Simulation summary

[PBE0@PBE] AsCaISr (space group Pmm2): theoretical widest gap near the Fermi level = 2.075 eV, theoretical gap between filled and empty levels = 2.075 eV
[optB88-vdW] ordered W0.75Mo0.25S2 (space group Pmm2), neutral Li interstitial (Li_i), 24-atom supercell: theoretical widest gap near the Fermi level = 0.796 eV, theoretical gap between filled and empty levels = 0.000 eV; vs measured: W0.75Mo0.25S2 (alloy, P63/mmc): band gap = 2.27 eV (1 layer, 300 K, scanning tunnelling spectroscopy)
[PBE] ordered AlP0.5As0.5 (space group R3m), Ge substituting for As (Ge_As), 1 in every 7 substituted: theoretical widest gap near the Fermi level = 1.107 eV, theoretical gap between filled and empty levels = 0.000 eV
[HSE06+D3(BJ)-ATM] AlGa4N6Sc (space group Cm), P substituting for N (P_N) (site 2 of 6), 1 in every 18 substituted: theoretical widest gap near the Fermi level = 2.941 eV, theoretical gap between filled and empty levels = 2.941 eV
[r²SCAN] ordered WSe0.25Te1.75 (space group Cm): theoretical widest gap near the Fermi level = 0.948 eV, theoretical gap between filled and empty levels = 0.948 eV
[PBE] ordered GaAs0.75P0.25 (space group P-43m): theoretical widest gap near the Fermi level = 0.860 eV, theoretical gap between filled and empty levels = 0.860 eV; vs measured: GaAs0.75P0.25 (alloy, F-43m): band gap = 1.72 eV (film, photoluminescence)
[SCAN] ScGaN2 (space group R-3m): theoretical widest gap near the Fermi level = 1.933 eV, theoretical gap between filled and empty levels = 1.933 eV
[LDA] ordered Hf0.5Zr0.5GeO4 (space group I-4): theoretical widest gap near the Fermi level = 4.006 eV, theoretical gap between filled and empty levels = 4.006 eV